Calculated properties

PBE+D3(BJ) predicts that YOI in P4/nmm (keeping the BiOI lattice) has a calculated E_gap of 3.42 eV.

GGA-PBEsol predicts that Mg2CdHg3O6 in P3m1 has a calculated E_gap of 0.00 eV.

HSEsol predicts that BiAs in R3m has a calculated E_gap of 0.00 eV.

GGA-PBE gives wurtzite CdSe in P63mc (+2.25% shear strain between [11-20] and [1-100]) a calculated E_gap of 0.49 eV. Experiment gives unstrained CdSe (hexagonal, P63mc) a band gap of 1.74 eV.

PBE0 gives PbGeF8 in C2/m (keeping the SnGeF8 lattice) a calculated E_gap of 4.92 eV.

GGA-PBE predicts that Zn4CdMgO6 in Cm has a calculated E_gap of 0.79 eV.

HSE06 predicts that NbRuBa2O6 in P4/mmm (under biaxial strain of +3% in the (110) plane) has a calculated E_gap of 0.00 eV.

r2SCAN+rVV10 gives Fe3Hf in R-3m a calculated E_gap of 0.00 eV.

HSE03 predicts that HfRb2F6 in P-3m1 has a calculated E_gap of 8.94 eV.

PW91 gives Co3Pd3GeSi2 in P-6 (FM ordering) a calculated E_gap of 0.00 eV.

GGA-PBE gives AlGaO3 in R3c (under biaxial strain of -0.8% in the (0001) plane) a calculated E_gap of 3.73 eV. When AlGaO3 (alloy, R-3c) is measured, the band gap is 6.45 eV (film, XPS energy-loss onset).

PBE+U gives TlZnGd in P63/mmc (under biaxial strain of +1.6% in the (0001) plane) a calculated E_gap of 0.00 eV.

GGA-PBEsol gives Sn2Cu3Au3 in Amm2 (under uniaxial strain of -4.5% in the [010] direction, other dimensions fixed) a calculated E_gap of 0.00 eV.

HSE03 predicts that Pb2SnSi3Ge6 in P31m has a calculated E_gap of 0.00 eV.

LDA predicts that ScGe2SbTe5 in P3m1 has a calculated E_gap of 0.42 eV.

r2SCAN0 gives Ti2HfSr3O9 in P4/mmm (P = 12 GPa) a calculated E_gap of 4.48 eV.